Simulation summary

rhombohedral ordered Rb$_{0.5}$K$_{0.5}$H (R3m, rhombohedral) was studied in DD-r²SCANH, where its calculated minimum direct energy gap equals 5.998 eV.
Within GGA-PBEsol, Mg2HgGe (Fm-3m) is found to have a longitudinal wave velocity of the polycrystalline aggregate of 3.953 km s⁻¹, a transverse elastic wave velocity in the polycrystal of 2.242 km s⁻¹ and a Debye temperature from elastic constants of 274.9 K.
orthorhombic Rb$_{2}$PdSe$_{2}$ (Immm, orthorhombic) was studied in GGA-PBEsol, where its mean atomic volume equals 28.7 Å³ per atom.
Within HSE, tetragonal Na$_{2}$TeBr$_{4}$I$_{2}$ (I4/m, tetragonal) is found to have a density of 3.602 g/cm³, a mean NN distance of 2.828 Å, a lattice parameter along the a axis of 8.506 Å, a c-axis length of 9.520 Å and a mean distance d$_{avg}$ of the 8 nearest atoms from the Na site of 3.643 Å.
Ti3Au (P4/mmm) was studied in r²SCAN, where its density of states within about 0.2 eV of the Fermi energy equals 1.020 states/eV per atom, its ⟨v$_{F}$⟩ equals 1.985 10⁵ m/s, its Hill-averaged shear modulus G$_{H}$ equals 51.14 GPa, its VRH-averaged elastic modulus E equals 136.1 GPa, its elastic stiffness c11 equals 213.7 GPa and its elastic stiffness c12 equals 65.99 GPa.
rhombohedral ordered Cd$_{0.2}$Zn$_{0.8}$Se$_{0.8}$Te$_{0.2}$ (R3m, rhombohedral) (P = 1 GPa) was studied in r²SCAN, where its relative volume change equals -1.671 %.
Within BEEF-vdW, cubic NiPt$_{3}$Al$_{8}$ (Pm$\bar{3}$m, cubic) is found to have a longitudinal wave velocity of the polycrystalline aggregate of 4.991 km s⁻¹, a transverse elastic wave velocity in the polycrystal of 2.384 km s⁻¹ and a Debye temperature from elastic constants of 310.1 K.
Within r²SCAN, hexagonal Sc$_{2}$N (P6$_{3}$mc, hexagonal) (remark: without LO-TO splitting) is found to have a maximum zone-center phonon frequency (no LO-TO splitting) of 461 cm⁻¹.
Within DD-r²SCANH, orthorhombic MnAlF$_{5}$ (Immm, orthorhombic) (under biaxial strain of +2.4% in the (100) plane) is found to have a maximum atom-resolved spin moment of 4.522 Bohr magnetons. In the lab, unstrained MnAlF5 (phase not stated) shows an ordered moment of 4.05 μB (for Mn, 1.2 K).
rock-salt TiC (Fm-3m) was studied in r²SCAN, where its density of states within about 0.2 eV of the Fermi energy equals 0.127 states/eV per atom, its Drude ħω_p (rms average over x, y and z) equals 3.800 eV and its direction-averaged ρλ equals 23.54 10⁻¹⁶ Ω m².
Within r²SCAN, tetragonal Lu$_{2}$CrO$_{6}$ (I$\bar{4}$2m, tetragonal) (strained +4.5% in shear between [110] and [001]) (remark: without LO-TO splitting) is found to have a maximum zone-center phonon frequency (no LO-TO splitting) of 981 cm⁻¹.
Within r²SCAN, orthorhombic lanthanum orthoantimonate (LaSbO$_{4}$) (Cmmm, orthorhombic) is found to have a density of 6.042 g/cm³, a mean NN distance of 2.055 Å, a lattice parameter along the a axis of 7.214 Å, a lattice parameter b of 7.495 Å, a c-axis length of 3.301 Å and a mean distance d$_{avg}$ of the 6 nearest atoms from the La site of 2.388 Å.
tetragonal WIr (P4/mmm, tetragonal) was studied in GGA-PBEsol, where its mean atomic volume equals 14.7 Å³ per atom. When WIr (Pmma) is measured, the volume is 14.78 Å³/atom (diffraction).
monoclinic In$_{4}$HgSeTe$_{2}$ (P2/m, monoclinic) (P = 2 GPa) was studied in HSE, where its mean atomic volume equals 27.1 Å³ per atom.
orthorhombic Li$_{3}$VSe$_{2}$Te$_{2}$ (Cmm2, orthorhombic) was studied in GAM, where its mean atomic volume equals 34.2 Å³ per atom.
Within HSE, cubic Sc$_{3}$SnO (Pm$\bar{3}$m, cubic) (constrained to the La$_{3}$SnO lattice) is found to have a density of states within about 0.2 eV of the Fermi energy of 1.259 states/eV per atom.